Computed values

According to optB88-vdW, GeIBr₂ in C2/m (at 4 GPa) (remark: without LO-TO splitting) has a highest Γ-point phonon frequency of 308 cm-1.
According to SevenNet-l3i5 (machine-learned potential), ZrGeO4 in Cmmm (remark: without LO-TO splitting) has a highest Γ-point phonon frequency of 740 cm-1. Experimentally, ZrGeO4 (I41/a) has a highest zone-centre phonon of 802 cm⁻¹ (powder, Raman spectroscopy).
According to r2SCAN+D3(BJ), SrCaHf2N4 in P4mm (+1.6% biaxial strain in the (001) plane) (remark: without LO-TO splitting) has a highest Γ-point phonon frequency of 773 cm-1.
At the DFT-PBEsol level, NbVC in Cmmm (remark: without LO-TO splitting) shows a highest Γ-point phonon frequency of 722 cm-1.
According to PET-OMAD-S (machine-learned potential), In₂Al₃P₅ in I4̄m2 (remark: without LO-TO splitting) has a highest Γ-point phonon frequency of 446 cm-1.
According to MACE-MPA-0+D3(BJ) (machine-learned potential), Ga2TeS in P63mc (+1.6% biaxial strain in the (0001) plane) (remark: without LO-TO splitting) has a highest Γ-point phonon frequency of 279 cm-1.
At the WC level, Sr₂InO₄ in I4/mmm (remark: without LO-TO splitting) shows a highest Γ-point phonon frequency of 686 cm-1.
According to DFT-r2SCAN, NiAlGe in F4̄3m (remark: without LO-TO splitting) has a highest Γ-point phonon frequency of 294 cm-1.